First-principles data

MgNOSc in No. 51; r2SCAN meta-GGA (remark: without LO-TO splitting); top zone-centre optical mode: 585 1/cm
AsHf4N2Te in No. 187; DFT (PBEsol) (remark: without LO-TO splitting); top zone-centre optical mode: 492 1/cm
intermetallic RhPt in No. 166; HSE06 hybrid DFT (remark: without LO-TO splitting); top zone-centre optical mode: 237 1/cm
intermetallic NiPt in No. 166; SevenNet-l3i5 (machine-learned potential) (remark: without LO-TO splitting); top zone-centre optical mode: 288 1/cm
AsGa3InP3 in No. 38, +0.5% strain applied along the [001] axis; GFN1-xTB (tight binding) (remark: without LO-TO splitting); top zone-centre optical mode: 336 1/cm
cadmium mercury sulfide (Cd5Hg3S8) in No. 156, (0001)-plane biaxial strain: -3%; HSE06 hybrid DFT (remark: without LO-TO splitting); top zone-centre optical mode: 309 1/cm
SrHg3Ga in I4mm, +1.5% uniaxial strain along [100], other dimensions held; DFT (PBEsol) (remark: without LO-TO splitting); top zone-centre optical mode: 175 1/cm
thortveitite (Sc2Si2O7) in C2/m, -3% biaxial strain in the (100) plane; r2SCAN+D3(BJ)-ATM (remark: without LO-TO splitting); top zone-centre optical mode: 1160 1/cm
cadmium mercury zinc sulfide (Cd2HgZnS4) in No. 115; r2SCAN meta-GGA (remark: without LO-TO splitting); top zone-centre optical mode: 301 1/cm
gold tin antimonide (Au2SnSb) in No. 166, +1.5% biaxial strain parallel to (11-20), zero out-of-plane strain; DFT (PBEsol) (remark: without LO-TO splitting); top zone-centre optical mode: 113 1/cm
cesium lead bismuth fluoride (CsPbBiF6) in No. 149; r2SCAN meta-GGA (remark: without LO-TO splitting); top zone-centre optical mode: 416 1/cm
O2Si in No. 9; r2SCAN meta-GGA (remark: without LO-TO splitting); top zone-centre optical mode: 1252 1/cm; vs expt.: O2Si (rutile (stishovite), P42/mnm): highest zone-centre phonon = 967 cm⁻¹ (Raman scattering)
BiCd2O6Sb in No. 148, lattice fixed to that of Zn2BiSbO6; r2SCAN+D3(BJ) (remark: without LO-TO splitting); top zone-centre optical mode: 750 1/cm
intermetallic CdSm2Y in No. 99; DFT (PBEsol) (remark: without LO-TO splitting); top zone-centre optical mode: 124 1/cm
A15 Nb3Rh, -0.5% strain applied along the [110] axis; r2SCAN meta-GGA (remark: without LO-TO splitting); top zone-centre optical mode: 300 1/cm
calcium lanthanum tantalum oxide (Ca2LaTaO6) in No. 148, (0001)-plane biaxial strain: +1.6%; r2SCAN meta-GGA (remark: without LO-TO splitting); top zone-centre optical mode: 746 1/cm
tungsten indium gallium oxide (W2InGaO8) in No. 44, at a pressure of 4.5 GPa; MACE-MPA-0 (machine-learned potential) (remark: without LO-TO splitting); top zone-centre optical mode: 745 1/cm
BrCl2I in No. 2, at a pressure of 8 GPa; MACE-MPA-0+D3(BJ) (machine-learned potential) (remark: without LO-TO splitting); top zone-centre optical mode: 319 1/cm
cubic O2Zr in No. 225; WC (remark: without LO-TO splitting); top zone-centre optical mode: 570 1/cm; vs expt.: O2Zr (monoclinic, P21/c): highest zone-centre phonon = 757 cm⁻¹ (highest Raman-active mode, Raman spectroscopy)
intermetallic PdNiInSn in No. 216; SevenNet-0 (machine-learned potential) (remark: without LO-TO splitting); top zone-centre optical mode: 120 1/cm
CsPbBr3 in R-3c, +3% biaxial strain in the (0001) plane, other dimensions held; DFT (PBEsol) (remark: without LO-TO splitting); top zone-centre optical mode: 144 1/cm
hafnium niobium carbide (HfNb3C4) in No. 221; PET-OMat-S (machine-learned potential) (remark: without LO-TO splitting); top zone-centre optical mode: 591 1/cm
GeN8Si3Zn4 in No. 1; r2SCAN meta-GGA (remark: without LO-TO splitting); top zone-centre optical mode: 919 1/cm
Pb3Ge2Sn in Imm2; DFT (PBEsol) (remark: without LO-TO splitting); top zone-centre optical mode: 212 1/cm
intermetallic Ir3CuAl4 in No. 123; PET-OMAD-S (machine-learned potential) (remark: without LO-TO splitting); top zone-centre optical mode: 404 1/cm
CdHgSeTe in No. 6, -1.6% strain applied along the [001] axis; r2SCAN meta-GGA (remark: without LO-TO splitting); top zone-centre optical mode: 174 1/cm
Al3As4Ga2Sb in No. 160; PET-OMat-S (machine-learned potential) (remark: without LO-TO splitting); top zone-centre optical mode: 359 1/cm
Cd3Hg2S5 in R3m, -1% uniaxial strain along [0001]; SevenNet-l3i5+D3(BJ) (machine-learned potential) (remark: without LO-TO splitting); top zone-centre optical mode: 290 1/cm
beta1-AlCu3, +1.5% strain applied along the [111] axis; HSE06 hybrid DFT (remark: without LO-TO splitting); top zone-centre optical mode: 283 1/cm
intermetallic Rh2CuIn3 in No. 65; r2SCAN meta-GGA (remark: without LO-TO splitting); top zone-centre optical mode: 197 1/cm
Ga5P3Sb2 in No. 160; PET-OMat-S (machine-learned potential) (remark: without LO-TO splitting); top zone-centre optical mode: 347 1/cm
intermetallic La2Ir in No. 164; HSE06 hybrid DFT (remark: without LO-TO splitting); top zone-centre optical mode: 141 1/cm